First-principles data

At the HSE06@PBE level, a Se_Br center (site 3 of 3) in monoclinic potassium hexabromostannate (4.17% Se) shows a theoretical largest eigenvalue gap in the neighborhood of the Fermi level of 1.720 eV, a theoretical highest occupied to lowest unoccupied eigenvalue gap of 1.720 eV, a net spin magnetic moment per cell of 1 μ_B and a largest on-site spin moment of 0.329 μ_B. According to HSE03, Ga1 In2 O6 Y1 (R3, #146) has a theoretical largest eigenvalue gap in the neighborhood of the Fermi level of 3.266 eV and a theoretical highest occupied to lowest unoccupied eigenvalue gap of 3.266 eV. At the PW91 level, a P_Te center (site 4 of 5) in As3 Sb1 Se1 Te5 (P1, #1) (1 in 15) shows a theoretical largest eigenvalue gap in the neighborhood of the Fermi level of 0.349 eV and a theoretical highest occupied to lowest unoccupied eigenvalue gap of 0.000 eV. At the HSE level, a Te_S center in S1 Se3 W2 (P3m1, #156) (1 in 4) shows a theoretical largest eigenvalue gap in the neighborhood of the Fermi level of 1.386 eV and a theoretical highest occupied to lowest unoccupied eigenvalue gap of 1.386 eV. At the optB88-vdW level, N substituting for O (next to 1 Si and 2 Sn) in Sn3SiO8 (Cmmm) (1 in 16) shows a theoretical largest eigenvalue gap in the neighborhood of the Fermi level of 1.049 eV and a theoretical highest occupied to lowest unoccupied eigenvalue gap of 1.049 eV. At the r2SCAN+D4 level, a neutral O_i center in hexagonal cadmium telluride (36-atom cell) shows a theoretical largest eigenvalue gap in the neighborhood of the Fermi level of 1.216 eV and a theoretical highest occupied to lowest unoccupied eigenvalue gap of 1.216 eV. In experiments on CdTe (P63mc), the band gap is 1.47 eV (film, UV-Vis absorption). At the B3LYP level, a Hg_In center in Ga1 In1 N2 (P3m1, #156) (1 in 9) shows a theoretical largest eigenvalue gap in the neighborhood of the Fermi level of 0.663 eV, a theoretical highest occupied to lowest unoccupied eigenvalue gap of 0.000 eV, a net spin magnetic moment per cell of 0.998 μ_B and a largest on-site spin moment of 0.180 μ_B. Experiment gives In0.5Ga0.5N (alloy, wurtzite, P63mc) a band gap of 1.75 eV (film, 295 K, optical absorption). At the mBJ level, a neutral Si_Ge center in Ge1 N4 Si1 Zn2 (Pc, #7) (32-atom cell) shows a theoretical largest eigenvalue gap in the neighborhood of the Fermi level of 3.950 eV and a theoretical highest occupied to lowest unoccupied eigenvalue gap of 3.950 eV. At the GGA-PBEsol level, Al substituting for Zn (site 3 of 3) in Zn3SO6 (R3) (1 in 12) shows a theoretical largest eigenvalue gap in the neighborhood of the Fermi level of 1.668 eV and a theoretical highest occupied to lowest unoccupied eigenvalue gap of 0.113 eV. According to HSE, a Mo_Ta center in O5 Ta1 V1 (Pnma, #62) (1 in 4) has a theoretical largest eigenvalue gap in the neighborhood of the Fermi level of 2.244 eV and a theoretical highest occupied to lowest unoccupied eigenvalue gap of 0.000 eV. At the HSE level, Cs2HfCl6 (Fm-3m) shows a theoretical largest eigenvalue gap in the neighborhood of the Fermi level of 5.594 eV and a theoretical highest occupied to lowest unoccupied eigenvalue gap of 5.594 eV. In the lab, it shows an optical gap of 5.6 eV (powder, photoluminescence excitation maximum of the intrinsic 375 nm emission). According to HSE, ReNCl4 (rhenium nitride tetrachloride) (I4, #79) (remark: doubtful) has a theoretical largest eigenvalue gap in the neighborhood of the Fermi level of 1.759 eV. According to GGA-PBEsol, N substituting for O (site 3 of 3) in Sr2CaTeO6 (P21/c) (8.33% N) has a theoretical largest eigenvalue gap in the neighborhood of the Fermi level of 2.120 eV and a theoretical highest occupied to lowest unoccupied eigenvalue gap of 0.196 eV. In experiments on undoped Sr2CaTeO6 (monoclinic double perovskite, P21/c), the band gap is 3.75 eV (ceramic, UV-vis diffuse reflectance). At the GGA-PBEsol level, a neutral V_Li center in Li2 N2 Sn1 (P-3m1, #164) (45-atom cell) shows a theoretical largest eigenvalue gap in the neighborhood of the Fermi level of 2.067 eV and a theoretical highest occupied to lowest unoccupied eigenvalue gap of 0.000 eV. According to r²SCAN, an atomically thin sheet of Bi1 Sb1 Te3 has a theoretical largest eigenvalue gap in the neighborhood of the Fermi level of 1.099 eV and a theoretical highest occupied to lowest unoccupied eigenvalue gap of 1.099 eV. At the HSE level, an O_F center in F2 H1 In1 (P4/mmm, #123) (25% O) (remark: doubtful) shows a theoretical largest eigenvalue gap in the neighborhood of the Fermi level of 1.954 eV.